DFT results

crystal  symmetry  case  theory  remark  result  lab value
orthorhombic MoTa$_{5}$Si$_{8}$  Amm2, #38  -  r²SCAN  -  formation energy from the elements -0.3 eV per atom  -
orthorhombic PbCaSr  Pnma, #62  -  r²SCAN  -  cell volume per atom 36 Å³/atom  volume 35.84 Å³/atom (diffraction)
layered hexagonal MoMgN$_{2}$  -  -1.5% biaxial strain in the (0001) plane  optB88-vdW  -  conduction-band effective mass 0.70 m0  -
NiAs-type MgTe  P63/mmc  +2% uniaxial strain along [11-20], other dimensions held  HSE  -  calculated band-gap energy 1.4 eV  unstrained MgTe (phase not stated): band gap 3.5 eV (approximate)
C4Te6  P21/c  -  r2SCAN+D3(BJ)  -  cell volume per atom 27 Å³/atom  -
orthorhombic Mn$_{2}$MgO$_{4}$  Cmcm, #63  -  r²SCAN  -  cell volume per atom 10 Å³/atom  Mn2MgO4 (I41/amd): volume 10.88 Å³/atom (diffraction)
tetragonal Ni$_{3}$Pt$_{4}$Pd  I4/mmm, #139  -  PET-OMat-S (machine-learned potential)  -  formation energy from the elements -0.1 eV per atom  -
B6As  R-3m  +0.75% shear strain between [0001] and [11-20]  GGA-PBEsol  -  nearest-neighbor distance averaged over all atoms 1.781 Å; shortest center-to-vertex distance in the B coordination polyhedron 1.724 Å; largest B–ligand distance in the first coordination shell 1.998 Å  -
triclinic C$_{12}$H$_{10}$Cl$_{2}$HgN$_{2}$O$_{4}$  P$\bar{1}$, #2  at 1.5 GPa  r2SCAN+D3(BJ)-ATM  doubtful: the result may have an error that comes from the set-up or the analysis  conduction-band effective mass 4.24 m0  -
trigonal Zn$_{3}$PbSSe$_{3}$  P3m1, #156  -  HSE  -  formation energy from the elements -0.7 eV per atom  -
orthorhombic Ni$_{4}$CoMn  Pmmm, #47  -  GGA-PBEsol  -  magnetization M 1.0 μB/atom  -
SnGe3Se3Te  Pm  -1.2% biaxial strain in the (001) plane  r²SCAN  -  harmonic average of the effective mass of holes over crystal directions 0.353 m0  -
tetragonal BiIn$_{2}$AgSe$_{2}$  I$\bar{4}$m2, #119  -  r²SCAN  -  density 6.206 g/cc; nearest-neighbor distance averaged over all atoms 2.703 Å; a-axis lattice constant 4.482 Å; cell parameter along the c axis 18.76 Å; average Ag-site bond length (4 nearest neighbors) 2.665 Å  -
monoclinic LuAlLa$_{2}$O$_{6}$  Pm, #6  -  HSE06@PBE  -  calculated smallest direct gap 5.165 eV  -
monoclinic Al$_{3}$BNP$_{3}$  Cm, #8  +2% biaxial strain in the (010) plane, other dimensions held  mBEEF  -  median energy of optical excitations 5.414 eV  -
tetragonal CO$_{2}$  P4$_{2}$/mnm, #136  -  DFT-LDA  -  cell volume per atom 11 Å³/atom  CO2 (Pa-3): volume 14.82 Å³/atom (150 K, diffraction)
trigonal Ge$_{2}$HgS$_{2}$Te  P$\bar{3}$m1, #164  at 1.5 GPa  r²SCAN  -  cell volume per atom 22 Å³/atom  -
trigonal In$_{6}$P$_{3}$AsSb$_{2}$  P3m1, #156  -  GGA-PBEsol  -  bulk modulus K 54 GPa  -
Ga5Al3N4P4  R3m  -  r²SCAN  -  formation energy from the elements -0.5 eV per atom  -
hexagonal WSe$_{2}$  P$\bar{6}$m2, #187  at 8 GPa  rev-vdW-DF2  -  cell volume per atom 20 Å³/atom  WSe2 (P63/mmc) at ambient pressure: volume 20.26 Å³/atom (diffraction)
orthorhombic Ni$_{8}$WV  Pmmm, #47  -  r²SCAN  -  density of states within about 0.2 eV of the Fermi energy 1.377 states/eV per atom  -
monoclinic Al$_{6}$CuRu$_{2}$  C2/m, #12  C2/m order  HSE  doubtful: it includes the strain energy of another functional's geometry  energy relative to the ordered Immm structure 0.913 meV atom⁻¹  -
trigonal Mo$_{3}$HfSe$_{2}$Te$_{6}$  P3m1, #156  -  rev-vdW-DF2  -  density of states within about 0.4 eV of the Fermi energy 0.286 states/eV per atom  -
tetragonal SnNiAu$_{2}$  P4/mmm, #123  -  SevenNet-l3i5 (machine-learned potential)  -  Hill-averaged shear modulus G$_{H}$ 12.72 GPa; Young's modulus E in the Hill approximation 36.92 GPa; C$_{11}$ 146.2 GPa; C$_{12}$ 109.3 GPa; C$_{13}$ 117.3 GPa; C$_{33}$ 150.7 GPa  -
α-TeO$_{2}$  -  +3% biaxial strain in the (001) plane  LAK  -  absorption edge at α = 10 μm⁻¹ 3.856 eV; reflectance at 589 nm 15.46 %; index of refraction n for 589 nm light 2.296; extinction coefficient k at 589 nm 0.000; index of refraction n for 193 nm light 1.869; extinction coefficient k at 193 nm 1.368  unstrained TeO2 (P41212): refractive index 2.26 (at 633 nm)
trigonal Zn$_{2}$Be$_{4}$Se$_{5}$Te  P3m1, #156  -0.5% biaxial strain in the (0001) plane  PET-OMAD-S (machine-learned potential)  -  E$_{strain}$ 0.460 meV atom⁻¹; mean in-plane stress σ$_{∥}$ (positive = tensile) -0.757 GPa  -
trigonal AlSc$_{4}$YN$_{6}$  P3m1, #156  -  rMS-RPBEl  doubtful: it includes the strain energy of another functional's geometry  formation energy from the elements -1.6 eV per atom  -
scheelite-type WPbO$_{4}$  -  -  HSE  -  a-axis lattice constant 5.503 Å; cell parameter along the c axis 12.11 Å; density 8.240 g/cc; nearest-neighbor distance averaged over all atoms 1.927 Å; shortest center-to-vertex distance in the O coordination polyhedron 1.786 Å; largest O–ligand distance in the first coordination shell 1.786 Å  a = 5.46, c = 12.002 Å (1 K, diffraction), density 8.2 g/cm³ (single crystal)
rhombohedral BiLaZn$_{2}$O$_{6}$  R$\bar{3}$, #148  -  N12  doubtful  harmonic average of the effective mass of holes over crystal directions 1.713 m0  -
cubic ZnCuIrRu  F$\bar{4}$3m, #216  on the lattice of FeIrCuZn  DFT-LDA  doubtful: the average over energy may be far from the value at the Fermi level itself, and can even change the other way  density of states within about 0.2 eV of the Fermi energy 0.838 states/eV per atom  -
tetragonal W$_{2}$B  I4/mcm, #140  -  r2SCAN+SOC  -  density of states within about 0.2 eV of the Fermi energy 0.519 states/eV per atom  -
trigonal LaLi$_{3}$As$_{2}$  P$\bar{3}$m1, #164  -  r²SCAN  -  harmonic average of the effective mass of holes over crystal directions 0.482 m0  -